| Formula | Space group | System | Functional | Remark | Result | experiment |
|---|---|---|---|---|---|---|
| RuIr5 | C2/m | (010) surface, 8.1 Å film | r2SCAN | doubtful: it includes the strain energy of another functional's geometry | surface energy σ 3.2 J/m² | - |
| NbWTe4 | Pmn21 | sheet, 4 layers | LDA | - | D(E) averaged from about 0.2 eV below to about 0.2 eV above EF 0.393 states/eV per atom | - |
| ordered K0.5Na0.5LiSe | P4mm, No. 99 | neutral missing selenium atom (V_Se) (site 2 of 2), 24 atoms per supercell | r2SCAN | - | calculated largest eigenvalue gap in the neighborhood of the Fermi level 1.490 eV; calculated gap between the highest occupied and lowest unoccupied levels 0.786 eV | - |
| CdV2O6 | C2/m | (010) surface, 5.4 Å film | SCAN | - | electron affinity (EA) 5.0 eV | - |
| ordered PbS0.8Se0.2(11-20) surface | R-3m, No. 166 | d_slab = 4.2 Å | PBE | doubtful: it includes the strain energy of another functional's geometry | surface energy σ 0.2 J/m² | - |
| SnS2 | Fd-3m, No. 227 | - | HSE06@PBE | - | calculated minimum direct energy gap 2.104 eV | SnS2 (P-3m1): smallest direct gap = 2.88 eV (optical measurement) |
| SbNbTe4 | Pmn21 | sheet, 2 layers | PBE+D3(BJ) | - | D(E) averaged from about 0.2 eV below to about 0.2 eV above EF 0.540 states/eV per atom | - |
| WC-type VN | P-6m2, No. 187 | - | PBEsol | doubtful | D(E) averaged from about 0.2 eV below to about 0.2 eV above EF 0.156 states/eV per atom | - |
| AuCuSn2 | P-3m1, No. 164 | - | PBEsol | - | lowest zone-centre optic mode frequency (negative when imaginary) 85.83 cm^-1 | - |
| Sn3ZnO4 | Amm2, No. 38 | free-standing 2D crystal, 2 monolayers | HSE06@PBE | - | calculated minimum direct energy gap 2.465 eV | - |
| AuCu3-type YSn3(111) surface | Pm-3m, No. 221 | d_slab = 8.0 Å | r2SCAN | - | E_vac − EF 4.1 eV | - |
| TiSiO4 | I41md, No. 109 | vanadium dopant on a titanium site, 16.7% V substitution | PBE | - | lattice parameter along the a axis 6.224 angstrom; lattice parameter c 5.756 angstrom; mean distance between the dopant and its 6 nearest neighbours 1.935 angstrom; lattice volume change on a per-atom basis -0.648 % | - |
| Co | Fm-3m | (111) surface, 6.0 Å film | PBEsol | - | avg. NN distance rNN 2.423 angstrom; slab thickness between the outermost nuclei 3.935 angstrom; shortest nearest-neighbor distance 2.423 angstrom | - |
| ordered W0.5Mo0.5(100) surface | Cmmm, No. 65 | d_slab = 11.1 Å | PET-OMat-S (machine-learned potential) | - | surface energy σ 3.6 J/m² | - |
| ZrN | P63/mmc, No. 194 | neutral interstitial boron (B_i), 36-atom supercell, Zr-rich conditions | PET-OMAD-S (machine-learned potential) | - | formation energy E_f 4.4 eV | - |
| ordered HfS1.5Se0.5 | P3m1, No. 156 | antimony dopant on a sulfur site (Sb_S) (site 1 of 3), 1 in every 12 substituted | PBE+D3(BJ) | doubtful | total spin magnetic moment of the cell 0.444 μB; largest on-site spin moment 0.094 μB | - |
| ordered W0.125Mo0.875N | P2/m, No. 10 | - | PET-OMAD-S (machine-learned potential) | - | modulus of rigidity (Hill average) 182.0 GPa; modulus of elasticity (Hill average) 464.9 GPa; νH 0.277 | - |
| Al4Ga2Se3S3 | - | free-standing 2D crystal | PBE | doubtful | electron affinity (EA) 4.0 eV | - |
| Al2GeSiO7(010) surface | Cm, No. 8 | d_slab = 7.8 Å | SCAN | - | calculated bandgap 3.5 eV | - |
| Ta2NbC3 | I4/mmm | B substituting for C (next to 4 Nb and 2 Ta), 1 in 15 | PET-OMat-S (machine-learned potential) | - | energy of substitution -0.1 eV | - |
| TiNbMo2(010) surface | Imm2, No. 44 | d_slab = 6.7 Å | MACE-MPA-0 (machine-learned potential) | - | surface energy σ 2.4 J/m² | - |
| InAl2P2As | P3m1, No. 156 | - | PBE | - | electron effective mass m* 0.35 m_0 | - |
| rhombohedral Bi(0001) surface | R-3m, No. 166 | d_slab = 11.5 Å | LDA | doubtful | D(E) averaged from about 0.2 eV below to about 0.2 eV above EF 0.101 states/eV per atom | - |
| WN | P63/mmc, No. 194 | - | MACE-MPA-0 (machine-learned potential) | - | atomic volume 10 Å³/atom | WN (P-6m2): volume = 10.23 Å³/atom (diffraction) |
| Co2GeSi | P21 | (100) surface, 8.9 Å film | PBEsol | - | E_vac − EF 4.6 eV | - |
| Bi2SeSCl2 | Pmc21, No. 26 | - | MACE-MPA-0+D3(BJ) (machine-learned potential) | doubtful: it relaxed to a cell whose proportions differ from the given one's by over 8% | E_form -0.8 eV per atom | - |
| Zr2TeSSe2 | - | sheet | RPBE | doubtful: it includes the strain energy of another functional's geometry | mixing energy relative to isostructural ZrSSe and ZrTeSe sheets 4.376 meV atom⁻¹ | - |
| ordered Mg0.625Hg0.375 | P63/mcm, No. 193 | neutral missing magnesium atom (V_Mg) (8-fold site), 32 atoms per supercell | PBE | - | D(E) averaged from about 0.4 eV below to about 0.4 eV above EF 0.367 states/eV per atom | - |
| MnS | Cmc21, No. 36 | selenium dopant on a sulfur site (Se_S), 1 in every 16 substituted | HSE06 | - | calculated largest eigenvalue gap in the neighborhood of the Fermi level 3.604 eV; calculated gap between the highest occupied and lowest unoccupied levels 3.604 eV; total spin magnetic moment of the cell 0.000 μB; largest on-site spin moment 4.221 μB | - |
| NbMoS4 | P-6m2, No. 187 | - | PBE+D3(BJ) | - | D(E) averaged from about 0.4 eV below to about 0.4 eV above EF 0.362 states/eV per atom | - |
| NiAuSn2(11-20) surface | P-3m1, No. 164 | d_slab = 8.3 Å | rSCAN | - | E_vac − EF 4.7 eV | - |
| In2SiGeO7 | Cm, No. 8 | - | GW (G0W0 from PBEsol) | - | calculated bandgap 4.6 eV | - |